DFT results

Compound; Space group; System; experiment; Method; Remark; Result
LaTa3O6; P6322; gap: HSE06, wavelength: 589, thickness: 500; -; r²SCAN with independent particles and HSE06's gap, where absorption reaches 1 per μm; by direct transitions alone, 0.51 eV above the indirect gap; photon energy at which the absorption coefficient reaches 1 μm⁻¹ 2.63 eV
As₄Mn₄Ni₃; P-43m; (111) slab; -; r²SCAN; -; surface formation energy 1.30 J m-2
scandium monoselenide; P6₃/mmc; -; -; r²SCAN; -; ΔH_f -1.83 eV per atom
WMoSe2S2; P-6m2; -; -; HSE06+D3; -; ΔH_f -0.82 eV per atom
FeH₆LiLu; F-43m; -; -; r²SCAN; -; "density 5.91 g/cm³; signed distance to the hull of all other phases (positive above) -97 meV per atom; atomization energy per atom 3.26 eV per atom"
AuCuHf₂Zr₂; Cmmm; (110) slab; -; r²SCAN; -; work function Φ 3.57 eV
Ge₄SSe₃; R3m; temperature: 600, bands: hse06, carriers: holes, doping: 19; -; r²SCAN's bands fitted to HSE06's (with spin-orbit coupling); -; HSE06+SOC band gap of the bands used 0.27 eV
Hf2Te; C2/m; -; -; r²SCAN; -; bulk resistivity at room temperature 116.0 μΩ·cm
calcite-type aluminum orthoborate; -; -; -; HSE06; -; net spin moment 0.00 Bohr magnetons per atom
InSiPSe; P63mc; -; -; r²SCAN+rVV10; -; "density 4.27 g/cm³; signed distance to the hull of all other phases (positive above) 142 meV per atom; atomization energy per atom 3.70 eV per atom"
CdI2-type nickel dioxide; -; wavelength: 589; -; HSE06 with independent particles, at long wavelengths; -; "n(0) (HSE06, IPA) 2.82; zero-frequency IPA birefringence from the HSE06 band structure 0.565"
Cu2CdP8; P-1; -; -; r²SCAN+rVV10; -; "shear modulus μ 41 GPa; tensile modulus 106 GPa"
Al₃Se₄; R-3m; -; -; r²SCAN+rVV10, for the best-conducting or the mean polarisation; -; "ħω at interband Im ε = 1 (best-conducting or mean polarization) 0.94 eV; lowest plasmon energy for the most conductive or the average polarisation 1.56 eV"
Ca2CdBi2; Pm; no spin; -; r²SCAN+rVV10; -; calculated minimum vertical gap between the valence and conduction bands 0.07 eV
Al₃GaN₄; P-4m2; -; -; HSE06; -; volume per atom 10.6 Å³ per atom
AlCrO₃; R3c; temperature: 600; -; Boltzmann equation in r²SCAN+U; -; "r2SCAN+U BTE mode-averaged phonon linewidth normalized by frequency at 600 K 1.53 %; relative contribution of phonon coherences to the lattice thermal conductivity at 600 K (BTE, r2SCAN+U) 4.47 %"
silicon carbide; Pnnm; -; SiC (R3m): volume 10.36 Å³/atom (diffraction); r²SCAN; -; volume per atom 10.5 Å³ per atom
Mg3B2; R-3m; spin-orbit: if heavy; -; isotropic Eliashberg theory in r²SCAN; -; isotropic Migdal–Eliashberg critical temperature 0.0 K
Sb₂Sn; P-3m1; (0001) slab; -; r²SCAN+rVV10; -; work function Φ 4.92 eV
B₂Ba₃Nb₃O₁₂; P-62m; -; -; r²SCAN; -; "shear modulus μ 45 GPa; tensile modulus 121 GPa"
magnesium tetraboride; Pnma; temperature: 300, bands: hse06, carriers: electrons, doping: 19; -; AMSET (r²SCAN's bands fitted to HSE06's, without spin-orbit coupling); -; "thermoelectric power from AMSET for 10¹⁹ electrons/cm³ at 300 K -351 uV/K; AMSET power factor at 300 K and optimal electron doping 55.8 μW/(cm K²); maximum n-type power factor along the best axis at 300 K (AMSET) 115.4 μW/(cm K²); n-type power factor anisotropy at 300 K (AMSET, best-axis peak over worst-axis value at the same doping) 13.5; peak n-type ZT at 300 K with an assumed lattice thermal conductivity 0.88"
O₂₇Pt₈Y₈; P-4m2; -; -; r²SCAN; -; bulk elastic modulus 201 GPa
Na2HgGeS4; I-42m; -; -; HSE06; -; calculated bandgap 2.25 eV
Cs₃F₂O₆ScSi₂; P-3m1; -; -; r²SCAN; -; static k value 9.8